[DFT-PBEsol] marcasite-type RuSb2 (Pnnm), +1% (001) biaxial strain: cell volume per atom = 21.3 A^3/atom [experiment: unstrained RuSb2 (Pnnm): volume = 21.05 Å³/atom (diffraction)]
[DFT (LDA)] orthorhombic As1 B4 N3 (Pmm2): cell volume per atom = 10.5 A^3/atom
[rev-vdW-DF2] RhPtP2F2 (P3m1), at 1.5 GPa: cell volume per atom = 15.6 A^3/atom
[DFT-PBEsol] wurtzite HgSe (P63mc) (remark: doubtful): cell volume per atom = 29.0 A^3/atom [experiment: HgSe (F-43m): volume = 28.07 Å³/atom (diffraction)]